We ran HSE06 on NiPdK2H6 in P-3m1 (remark: doubtful) and found that its calculated Eg (direct) is 0.901 eV.
We ran DD-PBE0 on Ba3SiS4O in R3m and found that its calculated Eg (direct) is 4.564 eV.
We ran HSE06+D3(BJ) on C26H16O2 in P2_1/c (ε_biax = +1% in the (010) plane) (remark: doubtful: the cell isn't fully relaxed) and found that its calculated Eg (direct) is 2.602 eV, its hole effective mass (harmonic mean over directions) is 1.990 mₑ, its energy relative to the unstrained structure is 0.103 meV/atom and its avg. in-plane stress (+ = tension) is 0.246 GPa.
We ran r2SCAN on GaS (gallium(II) sulfide) in R-3m and found that its calculated Eg (direct) is 2.168 eV. In the lab, GaS (3-layer polytype, R-3m) shows a band gap of 2.55 eV (film, room-temperature photoluminescence).
We ran HSE06+D3 on C5H9NO6S in P-1 (+1.5% strain applied along the [001] axis) and found that its calculated Eg (direct) is 4.687 eV, its energy relative to the unstrained structure is -0.052 meV/atom and its uniaxial stress σ (positive in tension) is 0.387 GPa.
We ran HSE06 on ordered BaCu2SnSe0.5S2.5Te in P1 and found that its calculated Eg (direct) is 1.685 eV.
We ran evGW@r2SCAN on SiC2N4 in Pn-3m ((111) biaxial strain, ε∥ = +3.6%, ε⊥ = 0) (remark: doubtful: the step to a band edge, which was taken from another method's bands, may not hold here) and found that its calculated Eg (direct) is 7.234 eV.
When C3H6NSb in C2/c (at 3 GPa) is calculated with DD-RSH-CAM, the calculated Eg (direct) is 5.176 eV.